DFT results

fluorite cadmium fluoride(111) surface, film 12.5 angstroms in thickness by WC -> computed minimum direct band gap 3.353 eV [expt.: bulk CdF2 (Fm-3m): smallest direct gap 8.4 eV]
LaSiGeTaO8(100) surface in #119, film 3.5 angstroms in thickness by r²SCAN -> computed minimum direct band gap 2.369 eV
SnGe2SeTe2(11-20) surface in #156, film 4.2 angstroms in thickness by rSCAN -> computed minimum direct band gap 1.115 eV
ordered In0.25Ga0.25Al0.5P in #8 by LAK -> computed minimum direct band gap 2.437 eV
ordered W0.5Mo0.5STe in #8, two-dimensional structure, 2L by LDA -> computed minimum direct band gap 1.290 eV
NaSbO2 in C2/c, (001) surface, 6.6 Å film by HSE06@PBE -> computed minimum direct band gap 2.804 eV
ZrS2 (zirconium disulfide) in #186, two-dimensional structure, 1L by r2SCAN+rVV10 -> computed minimum direct band gap 2.010 eV
BeZnO2 in #122 by PBEsol -> computed minimum direct band gap 2.734 eV